DFT results

PBE+D3(BJ) gives beta-PbO (space group Pbcm) (applied [001]–[100] shear of +4.5%) an average nearest-neighbor distance of 2.262 Å, a minimum first-shell distance around Pb of 2.262 Å and a longest center-to-vertex distance in the Pb coordination polyhedron of 2.510 Å.

SCAN predicts that orthorhombic In3GaAsBi3 (space group Pmm2) has a density of states within about 0.2 eV of the Fermi energy of 0.109 states/eV per atom.

DFT (PBE) gives trigonal ordered In0.5Al0.5N (space group P3m1) (uniaxial strain ∥ [0001]: -1.5%) an atomic volume of 13.2 Å3/atom.

rev-vdW-DF2 gives hexagonal Ge2SiC (space group P-6m2) an atomic volume of 20.3 Å3/atom.

PBE+D3(BJ) predicts that monoclinic tungsten chromium oxide (WCrO6) (space group Pm) has an atomic volume of 15.0 Å3/atom.

revTPSS predicts that thortveitite-type In2Si2O7 has a calculated direct band gap of 2.812 eV.

HSE06@PBE predicts that tetragonal Bi2S2Te (space group I41md) has a calculated direct band gap of 1.841 eV.

optB88-vdW predicts that tetragonal LuNi2P2C (space group I4/mmm) has an atomic volume of 13.5 Å3/atom.

SCAN gives HfGe2SiO8 (space group P2) a calculated direct band gap of 3.282 eV.

DFT-LDA gives MgZnAl4O8 (space group F-43m) an effective mass of electrons of 0.37 m_0.

HSE06@PBE gives trigonal ordered In0.5Ga0.5N (space group P3m1) (applied [0001]–[1-100] shear of +3.6%) a calculated energy gap of 1.32 eV. Experiment gives In0.5Ga0.5N (alloy, wurtzite, P63mc) a band gap of 1.75 eV (film, 295 K, optical absorption).

DFT (PBEsol) predicts that rhombohedral aluminum indium gallium oxide (Al2InGaO6) (space group R3) has an atomic volume of 9.8 Å3/atom.

r2SCAN meta-GGA predicts that Cd5S3Se2 (space group R3m) has an orientationally averaged effective hole mass (harmonic average) of 0.364 m_0.

r2SCAN meta-GGA gives monoclinic ordered In0.6Ga0.4Sb (space group Cm) (uniaxial strain ∥ [100]: +1.2%) a lattice constant a of 15.14 Å, a unit-cell parameter b of 4.509 Å, a unit-cell parameter c of 11.09 Å, a volumetric mass density of 5.528 g/cm³, an average nearest-neighbor distance of 2.736 Å and a minimum first-shell distance around Ga of 2.667 Å.

revPBE+D3 gives zinc-blende CdS (space group F-43m) (-0.75% uniaxial strain along [111]) a lowest optical phonon frequency at Γ (imaginary shown as negative) of 248.9 1/cm.

DFT (PBEsol) gives Ga2CS (space group P3m1) (+2.4% biaxial strain in the (10-10) plane) a lowest optical phonon frequency at Γ (imaginary shown as negative) of 97.67 1/cm.

PBE+U gives triclinic zinc iron fluoride (ZnFeF5) (space group P-1) a lattice constant a of 5.290 Å, a unit-cell parameter b of 5.496 Å and a unit-cell parameter c of 7.391 Å.

r2SCAN meta-GGA predicts that tetragonal strontium titanium niobium oxide (Sr2TiNbO6) (space group P4/mmm) (ε_biax = +1.6% in the (100) plane) has a unit-cell parameter c of 4.053 Å, a volumetric mass density of 5.320 g/cm³, an average nearest-neighbor distance of 2.154 Å, a minimum first-shell distance around Ti of 1.986 Å, a longest center-to-vertex distance in the Ti coordination polyhedron of 2.027 Å and an out-of-plane strain normal to (100) of -1.133 %.

PET-OMat-S (machine-learned potential) gives trigonal GaB5P3As3 (space group P3m1) an atomic volume of 14.1 Å3/atom.

HSE06 hybrid DFT gives monoclinic copper indium aluminum oxide (Cu2InAlO4) (space group C2/m) (ε_biax = +0.5% in the (001) plane) a calculated energy gap of 2.32 eV.

MACE-MPA-0 (machine-learned potential) gives SrCeO3 (space group P3m1) (-3% biaxial strain in the (0001) plane) an atomic volume of 15.3 Å3/atom.

PET-MAD-S 1.6 (machine-learned potential) predicts that Zr2Ti2NbN5 (space group C2/m) has an atomic volume of 10.9 Å3/atom.

DFT-LDA predicts that a two-dimensional (2D) nanosheet of HgSiS3 has a formation energy per atom of -0.23 eV per atom.

DFT-LDA predicts that Al2AsP (space group P-4m2) (+3% uniaxial strain along [001], other dimensions held) (remark: without LO-TO splitting) has an ω_max(Γ) of 402 1/cm.